Computed values

Within r2SCAN, SrPdNiGa5 (No. 44) is found to have a volume of 18.0 Å³ per atom.
InAlCl6 (C2) was studied in r2SCAN+rVV10, where its volume equals 24.2 Å³ per atom.
Y5GaGe3 (No. 8) was studied in r2SCAN+D3(BJ)-ATM, where its volume equals 23.7 Å³ per atom.
Zr5MoRh4 (P4/mmm) was studied in PBEsol, where its volume equals 17.4 Å³ per atom.
Within optB88-vdW, TiNi4 (No. 87) is found to have a volume of 11.6 Å³ per atom.
KRb3CdP2 (No. 160) was studied in PBEsol, where its volume equals 38.2 Å³ per atom.
Within HSE06, MgAgLa4HgSn (No. 47) is found to have a volume of 30.2 Å³ per atom.
AgZn2Ga (No. 123) was studied in PBEsol, where its volume equals 15.4 Å³ per atom.
Within PBEsol+U, double perovskite Sr2CrNbO6 (remark: not the ground state) is found to have a volume of 12.2 Å³ per atom.
CFTS (No. 111) was studied in MACE-MPA-0 (machine-learned potential), where its volume equals 20.1 Å³ per atom. Experimentally, it has a volume of 19.84 Å³/atom (diffraction).
Within PBEsol, Y4ScAs5 (No. 87) is found to have a volume of 23.0 Å³ per atom.
Hg2ZnTe3 (P3m1) was studied in PET-OMAD-S (machine-learned potential), where its volume equals 32.4 Å³ per atom.
Within r2SCAN, TlHgInBr3Cl3 (No. 1) is found to have a volume of 33.2 Å³ per atom.
tetragonal potassium azide was studied in PET-OMat-S (machine-learned potential), where its volume equals 17.4 Å³ per atom. In experiments on KN3 (I4/mcm), the volume is 16.62 Å³/atom (diffraction).
Within PET-MAD-S 1.6+D3(BJ) (machine-learned potential), Hf3Ti2S10 (C2/m) is found to have a volume of 21.0 Å³ per atom.
Within r2SCAN, WRuNiSi3 (No. 160) is found to have a volume of 14.7 Å³ per atom.
Gd2AgZn (No. 123) was studied in PBEsol, where its volume equals 22.8 Å³ per atom.
Within r2SCAN, Sc6O5 (No. 12) is found to have a volume of 12.1 Å³ per atom.
Mg2Ag3In (No. 65) was studied in r2SCAN, where its volume equals 18.5 Å³ per atom.
Within PBEsol, Mg2Sc3Hf (No. 123) is found to have a volume of 22.7 Å³ per atom.
Tl4CdHgSe4 (No. 10) was studied in HSE06, where its volume equals 33.3 Å³ per atom.
Nb4W2SiGe3 (No. 38) was studied in MACE-MPA-0 (machine-learned potential), where its volume equals 15.8 Å³ per atom.
Within r2SCAN, Cs2AuAs (No. 63) is found to have a volume of 37.1 Å³ per atom.
NiAs-type magnesium selenide (No. 194) was studied in optB88-vdW, where its volume equals 21.4 Å³ per atom.